Cd5MgS6 (C2/m, no. 12) by PBEsol => theoretical VBM–CBM gap 0.35 eV
Ag2Ga2S3Te (C2), +0.75% biaxial strain in the (010) plane by revPBE0 => theoretical VBM–CBM gap 2.60 eV
O4SnTi (I-4m2, no. 119), +4.5% (001) biaxial strain, out-of-plane dimension fixed by rSCAN => theoretical VBM–CBM gap 2.49 eV
CoI6Na2Sn (R3, no. 146) by HSE06 (remark: doubtful: the run may have ended in a false, metastable or unconverged electronic or spin state) => theoretical VBM–CBM gap 0.00 eV
CuC4N2H4Cl2 (C2/m, no. 12), at a pressure of 6 GPa by r²SCANh => theoretical VBM–CBM gap 2.08 eV
rock-salt CsF (Fm-3m), -0.8% uniaxial strain along [001] by LDA => theoretical VBM–CBM gap 5.08 eV; vs measured: unstrained CsF (NaCl structure, Fm-3m): band gap = 9.8 eV
Hf2LiN3 (P-3m1, no. 164) by DSH => theoretical VBM–CBM gap 3.09 eV
As2BeGe2MgP2 (C2, no. 5) by r²SCAN => theoretical VBM–CBM gap 1.03 eV
BaGa3Pd (I4mm, no. 107) by HSE06 => theoretical VBM–CBM gap 0.00 eV
Cl4CsKPd (Pmmm, no. 47), +1.5% biaxial strain parallel to (001) by B3PW91 => theoretical VBM–CBM gap 3.55 eV
HfTiO4 (P2/c) by HSEsol => theoretical VBM–CBM gap 4.36 eV; vs measured: HfTiO4 (orthorhombic, Pbcn): optical gap = 3.42 eV (nanostructure, nanocrystalline sputtered film, allowed indirect transition, optical transmission)
Al2Cu2SSe3 (C2, no. 5) by rev-vdW-DF2 => theoretical VBM–CBM gap 1.15 eV
Cs2SSe3Sn2Sr (Cm, no. 8) by HSE06 => theoretical VBM–CBM gap 1.29 eV
CaGeIr2Si (I4mm, no. 107), +2% (100) biaxial strain, out-of-plane dimension fixed by HSE06 => theoretical VBM–CBM gap 0.00 eV
BiLu2O6Sb (R3, no. 146), -1% biaxial strain parallel to (0001) by HSE06 => theoretical VBM–CBM gap 3.93 eV
CaCoSn (P4/nmm, no. 129) by LDA => theoretical VBM–CBM gap 0.00 eV
GaS (R3m), +1.5% biaxial strain in the (0001) plane by MVS => theoretical VBM–CBM gap 1.99 eV; vs measured: GaS (3-layer polytype, R3m): band gap = 2.53 eV (nanostructure, optical)
MoN2 (P-6m2, no. 187), at a pressure of 4 GPa by DD-RSH-CAM => theoretical VBM–CBM gap 1.21 eV
Bi4ClI3S4 (Cm, no. 8) by SCAN0 => theoretical VBM–CBM gap 2.94 eV
AsCd2I (I-42d, no. 122) by HSE06 => theoretical VBM–CBM gap 1.46 eV
GeIr4Si (P4mm, no. 99) by r²SCAN => theoretical VBM–CBM gap 0.00 eV
CuRbSe (P-6m2, no. 187), fixed KCuSe cell by PBEsol => theoretical VBM–CBM gap 0.35 eV
BiNbO4 (C2, no. 5) by DD-r²SCANH => theoretical VBM–CBM gap 4.38 eV; vs measured: BiNbO4 (phase not stated): band gap = 2.6 eV
SSiY2 (R-3m, no. 166) by HSE06 => theoretical VBM–CBM gap 0.00 eV
Ge4O9Sr (C2, no. 5), fixed CaGe4O9 cell by HISS => theoretical VBM–CBM gap 6.69 eV
AgNNi3 (Pm-3m, no. 221), +1.5% biaxial strain parallel to (001) by HSE06 => theoretical VBM–CBM gap 0.00 eV
Cd3Se3TeZn (Cm, no. 8), +1.5% axial strain in the [100] direction by r²SCAN => theoretical VBM–CBM gap 0.86 eV
GaInN4Y2 (R3m, no. 160), +1.2% axial strain in the [11-20] direction by HSE06 => theoretical VBM–CBM gap 1.67 eV
GeHfPdSi (Pmn2_1, no. 31), fixed TiPdGeSi cell by PBEsol => theoretical VBM–CBM gap 0.00 eV
Mg6O3SSe2 (P1, no. 1) by evGW0@r²SCAN => theoretical VBM–CBM gap 3.78 eV
AuO (P42/mmc) by rSCAN => theoretical VBM–CBM gap 0.00 eV
HfInSSe (R3m, no. 160) by vdW-DF => theoretical VBM–CBM gap 0.00 eV